crystal & space group & case & theory & remark & result & experiment \\
\hline
orthorhombic BaTiMnAs$_{2}$O & Pmmm, No. 47 & - & r²SCAN & - & electronic density of states near the Fermi level (within about 0.4 eV) 0.446 states/eV per atom; spin polarization near E$_{F}$ -5.16 %; max. atomic spin moment m$_{s}$ 3.600 Bohr magnetons & - \\
monoclinic GaB$_{3}$Sb$_{2}$As$_{2}$ & Cm, No. 8 & - & PET-OMAD-S (machine-learned potential) & - & mean atomic volume 17.7 Å³/atom & - \\
Li2CdSiSe4 & I-4 & -0.8% uniaxial strain along [100] & HSE & - & calculated band-gap energy 3.45 eV & - \\
Li2Ga2S3Se & C2 & - & r²SCAN & - & direction-averaged optical dielectric constant 4.768; direction-averaged n(0) 2.184 & - \\
tetragonal intermetallic TiZrAg & I4mm, No. 107 & - & r²SCAN & - & electronic density of states near the Fermi level (within about 0.2 eV) 0.607 states/eV per atom; mean Fermi speed 3.524 10⁵ m/s; orientationally averaged unscreened plasma frequency 3.540 eV; basal-plane Drude plasma energy ħω_p 3.381 eV; c-axis Drude plasma frequency 3.838 eV; ⟨ρλ⟩ (orientational average) 18.16 10⁻¹⁶ Ω m² & - \\
MgHgS2 & Pmn21 & - & LDA & - & isotropic aggregate V$_{S}$ 1.913 km s⁻¹; Debye characteristic temperature from elastic data 231.6 K & - \\
rhombohedral MgHg$_{3}$S$_{3}$Se & R3m, No. 160 & - & PET-OMAD-S (machine-learned potential) & without LO-TO splitting & highest-frequency Γ mode without LO–TO splitting 338 cm⁻¹ & - \\
monoclinic Ca$_{4}$Cd$_{2}$SbAsBi$_{2}$ & Cm, No. 8 & - & r²SCAN & - & calculated density 5.670 g/cm^3; mean NN distance 2.972 Å; a-axis lattice constant 17.70 Å; b 4.582 Å; c-axis length 7.218 Å; cell angle beta (conventional cell) 90.25 degrees & - \\
valentinite (Sb$_{2}$O$_{3}$) & - & - & MACE-MPA-0 (machine-learned potential) & - & E$_{f}$ -1.50 eV atom⁻¹ & formation enthalpy = -708.7 kJ/mol (298 K, assessed thermochemical value) \\
orthorhombic B$_{5}$N$_{3}$PAs & Imm2, No. 44 & +1.5% biaxial strain in the (100) plane & LDA & - & calculated band-gap energy 0.31 eV & - \\
SnSi2Ge2 & Cm & - & GGA-PBEsol & - & mean atomic volume 23.6 Å³/atom & - \\
MgCd4S5 & R3m & -3.6% biaxial strain in the (11-20) plane & HSE & - & calculated minimum vertical band gap 2.315 eV; elastic strain energy 18.24 meV atom⁻¹; avg. in-plane stress (+ = tension) -3.198 GPa & - \\